First-principles data

With SevenNet-0 (machine-learned potential), we obtain for InGa3As4 [Amm2] (remark: without LO-TO splitting) a top zone-centre optical mode of 218 cm^-1.
Calculations on Ta2S5 [Pmmn] with MACE-MPA-0 (machine-learned potential) (remark: doubtful: it relaxed to a cell whose proportions differ from the given one's by over 8%; without LO-TO splitting) yield a top zone-centre optical mode of 498 cm^-1.
With SevenNet-l3i5 (machine-learned potential), we obtain for a two-dimensional structure of phosphorus (under an in-plane biaxial strain of +0.8%) (remark: without LO-TO splitting) a top zone-centre optical mode of 427 cm^-1.
With PBEsol, we obtain for BIBO (BiBO) (uniaxially strained by -0.8% along [001]) (remark: without LO-TO splitting) a top zone-centre optical mode of 1458 cm^-1. When unstrained BiB3O6 (C2) is measured, the highest zone-centre phonon is 1484 cm⁻¹ (single crystal, 300 K, polarized infrared reflectivity).
With GFN1-xTB (tight binding), we obtain for GeSi3 [P-4m2] (-4.5% biaxial strain in the (001) plane) (remark: without LO-TO splitting) a top zone-centre optical mode of 465 cm^-1. As measured, Si0.75Ge0.25 (diamond-type random alloy, Fd-3m) has a highest zone-centre phonon of 502 cm⁻¹ (film, 300 K, Raman scattering).
With PBEsol, we obtain for ordered PbHf0.5Ti0.5O3 [No. 99] (remark: without LO-TO splitting) a top zone-centre optical mode of 778 cm^-1.
Calculations on sodium arsenide [No. 225] (-1.5% axial strain along [110] at fixed cross-section) with PBEsol (remark: without LO-TO splitting) yield a top zone-centre optical mode of 187 cm^-1.
Calculations on AgAl7 [No. 47] with MACE-MPA-0 (machine-learned potential) (remark: without LO-TO splitting) yield a top zone-centre optical mode of 257 cm^-1.
Calculations on RbLi4La [P6/mmm] with PBEsol (remark: without LO-TO splitting) yield a top zone-centre optical mode of 309 cm^-1.
Calculations on ordered W0.5Mo0.5SSe [No. 8] with PBE+D3(BJ) (remark: without LO-TO splitting) yield a top zone-centre optical mode of 404 cm^-1.
Calculations on In2NP [P3m1] with LDA (remark: without LO-TO splitting) yield a top zone-centre optical mode of 502 cm^-1.
Calculations on ordered In0.75Ga0.25As [No. 215] (in the In3GaSb4 lattice) with PET-OMAD-S (machine-learned potential) (remark: without LO-TO splitting) yield a top zone-centre optical mode of 169 cm^-1.
Calculations on ordered CsSnCl1.5Br1.5 [No. 47] with PET-OMat-S (machine-learned potential) (remark: without LO-TO splitting) yield a top zone-centre optical mode of 222 cm^-1.
With PBEsol, we obtain for YAlN2 [No. 166] (remark: without LO-TO splitting) a top zone-centre optical mode of 622 cm^-1.
With LDA, we obtain for wurtzite AlN [P63mc] (remark: without LO-TO splitting) a top zone-centre optical mode of 730 cm^-1. Experiment gives AlN (F-43m) a highest zone-centre phonon of 646 cm⁻¹ (film, infrared spectroscopic ellipsometry).
With PBEsol, we obtain for a sheet of Al2BN3 (remark: without LO-TO splitting) a top zone-centre optical mode of 1148 cm^-1.